DFT results

ZrTi3Co2Si2 (#6)
functional: r²SCAN
volume: 15.0 Å^3/atom

PS2 (#102)
functional: rev-vdW-DF2
volume: 28.3 Å^3/atom

CrPd12 (#204)
functional: r2SCAN-L
remark: not the ground state
volume: 15.6 Å^3/atom

Nb2TiN3 (#71), biaxially strained by +1.5% in the (100) plane
functional: GGA-PBEsol
volume: 10.3 Å^3/atom

Zn7S3Te4 (#160)
functional: r²SCAN
volume: 24.6 Å^3/atom

La6Co2Ni (#162)
functional: GGA-PBEsol
volume: 29.2 Å^3/atom

Nb2MoAl12 (#8)
functional: GGA-PBEsol
volume: 16.5 Å^3/atom

RuWO4 (Cmmm)
functional: r²SCAN
volume: 10.9 Å^3/atom

Pd5AuAgIn5 (#8), biaxially strained by +0.5% in the (100) plane
functional: GGA-PBEsol
volume: 20.1 Å^3/atom

Cd4Co (#72)
functional: PET-OMat-S (machine-learned potential)
volume: 20.9 Å^3/atom

Rh3ReAs4 (#6)
functional: HSEsol
volume: 15.0 Å^3/atom

Ge7S2SeTe4 (#160), biaxially strained by +1.6% in the (0001) plane
functional: r²SCAN
volume: 25.5 Å^3/atom

IrSn2 (Fm-3m), +0.8% biaxial strain in the (001) plane
functional: r²SCAN
volume: 21.7 Å^3/atom
lab value: unstrained IrSn2 (Fm-3m): volume = 21.22 Å³/atom (diffraction)

V2CrGaO6 (#146)
functional: GGA-PBEsol
volume: 9.7 Å^3/atom

Cr3Ge (#223), -0.5% uniaxial deformation along [111]
functional: MACE-MPA-0 (machine-learned potential)
volume: 12.0 Å^3/atom

C10H4F3NO2S (P21/c), at 8 GPa
functional: HSE06+D3(BJ)
volume: 8.5 Å^3/atom
lab value: C10H4F3NO2S (P21/c) at ambient pressure: volume = 11.35 Å³/atom (120 K, diffraction)

A15 Nb3Si (Pm-3n), -1.2% biaxial strain in the (111) plane
functional: LDA
volume: 15.7 Å^3/atom
lab value: unstrained Nb3Si (Pm-3m): volume = 18.79 Å³/atom (diffraction)

Sn3GeSi2 (#20)
functional: GGA-PBEsol
remark: doubtful: it relaxed to a cell whose proportions differ from the given one's by over 8%
volume: 27.4 Å^3/atom

AuCu3-type LuGa3
functional: LDA
volume: 17.0 Å^3/atom
lab value: volume = 18.11 Å³/atom (diffraction)

InTaO4 (Cmcm)
functional: TPSS
volume: 15.3 Å^3/atom
lab value: InTaO4 (P2/c): volume = 11.98 Å³/atom (diffraction)

Fe3CoNi12 (#123)
functional: GGA-PBEsol
volume: 10.6 Å^3/atom

Co2S (Cmcm), at 4 GPa
functional: r2SCAN+D3(BJ)
volume: 12.8 Å^3/atom

CrAu2 (#139)
functional: GGA-PBEsol
volume: 16.2 Å^3/atom

PtNi8 (I4/mmm)
functional: GGA-PBEsol
volume: 11.0 Å^3/atom